At the SCAN0 level, Mg₂TeSO₈ [P4̄m2, no. 115] shows a theoretical band gap of 6.23 eV.
At the MACE-MPA-0 (machine-learned potential) level, Zn on the Li site in Li₂MnBr₄ [Cmmm, no. 65] (1-in-8 replacement) shows a substitution energy of 2.60 eV.
At the hybrid DFT (HSE06) level, Cu₂SnTe₃ [Cm, no. 8] shows a density of states within about 0.4 eV of the Fermi level of 0.044 states/eV per atom.
According to hybrid DFT (HSE06), Sn₆S₂SeTe₃ [C2/m, no. 12] has a theoretical gap between filled and empty levels of 0.000 eV.
According to hybrid DFT (HSE06), Fe on the Pb site in alpha-lead(IV) oxide [Pbcn, no. 60] (with 6.25% iron) (remark: doubtful: the moment doesn't fit the electron count, so bands are partly filled on this k-mesh) has a theoretical gap between filled and empty levels of 0.000 eV, a net spin moment of the cell of 2.25 μB and a largest spin moment on one atom of 2.080 μB.
At the MACE-MPA-0 (machine-learned potential) level, RhCo5Ir3 [Imm2] shows a volume of 12.7 Å³ per atom.
At the r2SCAN+D4 level, In3GaSe3S [Pmc21] shows a formation energy of -0.68 eV per atom.
According to hybrid DFT (HSE06), BaLaTe₂(101̄0) [R3̄m, no. 166] (slab thickness = 4.0 Å) (remark: doubtful: it includes the strain energy of another functional's geometry) has a surface energy of 0.68 J/m².
According to DFT-PBEsol, TiPd2In [P63/mmc] has a formation energy of -0.54 eV per atom.
According to DFT (r2SCAN), the neutral Zn vacancy in RhZn₂Ga [P4/mmm, no. 123] (32 atoms per supercell) has a density of states within about 0.4 eV of the Fermi level of 0.376 states/eV per atom.
According to hybrid DFT (HSE06), Ti₂Ni₂Sn(100) [P4₂/mnm, no. 136] (slab thickness = 6.7 Å) (remark: doubtful: it includes the strain energy of another functional's geometry) has a surface energy of 2.04 J/m².
According to r2SCAN+D4, a neutral Hg-on-S antisite (next to 2 Hg) in CdHg5S6 [P1] (24-atom cell, from the pure elements) has a formation energy of 1.94 eV.
At the rev-vdW-DF2 level, a sheet of Hf2TiS4Se2 [C2/m] (2 layers) shows an ionization potential of 5.88 eV.
According to MS1, Mn₂IrCo₂PdGa₂ [P4̄m2, no. 115] has a net magnetic moment of 1.18 μB per atom.
According to HSE12, RuRh₂Pd(112̄0) [R3̄m, no. 166] (slab thickness = 4.0 Å) has a theoretical band gap of 0.00 eV.
At the hybrid DFT (HSE06) level, a neutral In-on-La antisite defect in La₂NiIn₁₀ [I4/mmm, no. 139] (26 atoms per supercell) (remark: doubtful) shows a density of states within about 0.4 eV of the Fermi level of 0.271 states/eV per atom.
At the DFT (r2SCAN) level, Ta₂Ni₂GeSi(010) [Pmc2₁, no. 26] (slab thickness = 7.1 Å) shows a work function of 4.31 eV.
According to DFT (r2SCAN), the neutral Cu vacancy in PtCu [I4₁/amd, no. 141] (32 atoms per supercell) has a density of states within about 0.4 eV of the Fermi level of 0.844 states/eV per atom.
At the HSE12 level, a two-dimensional (2D) nanosheet of lead(II) iodide (PbI₂) [P3m1, no. 156] (3 monolayers) shows a theoretical band gap of 3.32 eV. Experiment gives PbI2 (R-3m) a band gap of 2.8 eV (film, 2 layers, scanning tunnelling spectroscopy).
At the r2SCAN+SOC level, Zr on the Y site in YRhPtSi₂ [Cmme, no. 67] (1-in-6 replacement) shows a substitution energy of 1.10 eV.
According to DFT (r2SCAN), a sheet of VMn3Te8 [R-3m] (1 layer) (remark: doubtful: it includes the strain energy of another functional's geometry) has a formation energy of -0.39 eV per atom.
According to MEAM (force field), L12 FePd₃(311) (slab thickness = 6.9 Å) has a surface energy of 2.02 J/m².
According to DFT (r2SCAN), the (010) face of caesium selenide (Cs₂Se) [Fdd2, no. 43] (slab thickness = 19.2 Å) has an electron affinity of 0.57 eV.
At the DFT (r2SCAN) level, SrCuMnSe₃(010) [P2₁/m, no. 11] (slab thickness = 3.9 Å) shows a surface energy of 0.34 J/m².
At the DFT-PBEsol level, CaMgO₆ [C2, no. 5] shows a theoretical band gap of 2.60 eV.
According to DFT (LDA), P substituting for Te (site 2 of 5) in MgHg5SeTe5 [P1] (1 in 15) (remark: doubtful: it includes the strain energy of another functional's geometry) has a substitution energy of 0.91 eV.
According to MS1, the (100) face of rubidium hydrogen sulfide (RbHS) [Cmcm, no. 63] (slab thickness = 9.8 Å) has an electron affinity of 0.94 eV.
At the DFT-PBEsol level, the (010) surface of KGeF2Cl [P21/m] (8.8 Å film) shows a surface energy of 0.14 J/m².
According to EAM (force field), Co₂PtNi₄ [Imm2, no. 44] has a lowest optical phonon at the zone centre (negative if imaginary) of 61.11 cm⁻¹.
According to hybrid DFT (HSE06), MgPb₂Sn₂Se₅ [Imm2, no. 44] has a theoretical widest gap near the Fermi level of 0.403 eV and a theoretical gap between filled and empty levels of 0.403 eV.
According to DFT-PBEsol, a neutral Mn-on-Ni antisite defect (site 2 of 5) in MnFeNi₁₄ [P4/mmm, no. 123] (32 atoms per supercell) has a density of states within about 0.4 eV of the Fermi level of 1.224 states/eV per atom, a spin polarisation near the Fermi level of -36.87 %, a net spin moment of the cell of 31.41 μB and a largest spin moment on one atom of 3.098 μB.
At the DFT (r2SCAN) level, the (100) surface of LaMnFeSi2 [I-4m2] (4.0 Å film) shows a work function of 3.33 eV.